Computed values

| Compound | Space group | Case | measured | Theory | Remark | Result |
|---|---|---|---|---|---|---|
| PdNi2 | P-3m1 | - | - | DFT (PBE) | without LO-TO splitting | highest-frequency Γ mode without LO–TO splitting 255 cm-1 |
| 1T-titanium diselenide | - | two-dimensional structure, 1-layer slab | - | LDA (VWN) | - | D(E) averaged from about 0.2 eV below to about 0.2 eV above E_F 0.319 states/eV per atom |
| (100) Sr2ZrSnO6 surface | P4/mbm | 5.8 Å thick | - | DFT (PBE) | - | surface formation energy 0.9 J/m^2 |
| GaAlSbAs | R3m | - | - | DFT (PBEsol) | - | computed widest band gap in the vicinity of the Fermi level 0.414 eV; computed energy of the lowest unoccupied state relative to the highest occupied state 0.414 eV |
| Al5PAs3Sb | R3m | (11-20) surface, 6.1 Å film | - | revTPSS | - | computed VBM–CBM gap 0.2 eV |
| TaMoSe4 | P-6m2 | selenium-site arsenic (As_Se) (next to 3 Mo), 1-in-16 replacement | - | PET-OMat-S (machine-learned potential) | doubtful: it includes the strain energy of another functional's geometry | substitution energy E_sub 1.2 eV |
| Cu2ZnSnS4 | I-4 | Mn substituting for Cu (site 2 of 2), under -0.8% of biaxial strain in the (001) plane, 25% Mn | - | PBE+U | doubtful: the moment doesn't fit the electron count, so bands are partly filled on this k-mesh | computed widest band gap in the vicinity of the Fermi level 0.287 eV; computed energy of the lowest unoccupied state relative to the highest occupied state 0.000 eV |
| CaNiGeH | P4/nmm | (100) surface, 7.9 Å film | - | DFT (PBEsol) | - | surface formation energy 1.1 J/m^2 |
| NaInS2 | R-3m | sulfur-site selenium (Se_S), 1-in-14 replacement | - | PBE+D3 | doubtful: it includes the strain energy of another functional's geometry | substitution energy E_sub 0.2 eV |
| Al2NP | R-3m | - | - | DFT (PBEsol) | - | softest optical mode frequency at q = 0 (negative if unstable) 224.1 cm-1 |
| (100) tetragonal hafnium oxide surface | - | 7.2 Å thick | bulk HfO2 (monoclinic, P21/c): smallest direct gap 5.61 eV (powder, 300 K, diffuse reflectance) | HSE06@PBE | - | computed minimum vertical band gap 5.595 eV |
| (001) fcc copper surface | - | 14.3 Å thick | bulk Cu (Fm-3m): band gap 0 eV (a metal, no gap) | DFT-LDA | - | computed VBM–CBM gap 0.0 eV |
| LaB6 (lanthanum hexaboride) | Pm-3m | lanthanum-site calcium (Ca_La), 1-in-8 replacement | - | r2SCAN meta-GGA | - | substitution energy E_sub 1.1 eV |
| BiSc3Se2Te3S | - | sheet | - | DFT-LDA | doubtful | electron affinity (EA) 5.3 eV |
| (11-20) TiSiC2 surface | P63mc | 8.1 Å thick | - | HSE06 hybrid DFT | - | computed minimum vertical band gap 1.400 eV |
| β-quartz germanium dioxide | P6222 | - | GeO2 (phase not stated): formation enthalpy -535 kJ/mol | PBE+D3 | doubtful: it includes the strain energy of another functional's geometry | ΔH_f -1.6 eV per atom |
| Ag3Cu3In2 | Pmm2 | - | - | MACE-MPA-0 (machine-learned potential) | doubtful: it relaxed to a cell whose proportions differ from the given one's by over 8% | G_VRH 13.47 GPa; VRH Young's modulus 37.39 GPa; Poisson's ratio (Hill) 0.388 |
| BN | P-6m2 | sheet, 2 layers | - | optB88-vdW | doubtful | ionisation energy 6.2 eV |
| CuSe (copper(II) selenide) | Pmmn | two-dimensional structure, 3 layers thick | - | r2SCAN+rVV10 | - | D(E) averaged from about 0.2 eV below to about 0.2 eV above E_F 0.411 states/eV per atom |
| ilmenite-type lithium metaarsenate | - | - | - | r2SCAN meta-GGA | - | ΔH_f -1.8 eV per atom |
| Mg3Zn2O5 | C2/m | (100) surface, 17.5 Å film | - | DFT (PBE) | - | average nearest-neighbor distance 2.057 angstrom; film thickness measured between the outermost atomic centers 16.57 angstrom; minimum atomic pair distance r_min 1.877 angstrom |
| RbAgF3 | I4/mcm | rubidium-site barium (Ba_Rb), 1-in-6 replacement | - | PET-OMat-S (machine-learned potential) | - | substitution energy E_sub -3.8 eV |
| (11-20) α-magnesium bismuthide surface | P-3m1 | 9.4 Å thick | Mg3Bi2 (amorphous): optical gap 0.42 eV (film, annealed at 200 K, 40.4 at.% Bi, optical absorption) | DFT (PBE) | doubtful: the gap is so narrow that the bands may be crossed or inverted | computed VBM–CBM gap 0.1 eV |
| (001) epsilon-Ag3Sn surface | - | 10.5 Å thick | - | DFT (PBE) | - | D(E) averaged from about 0.2 eV below to about 0.2 eV above E_F 0.304 states/eV per atom |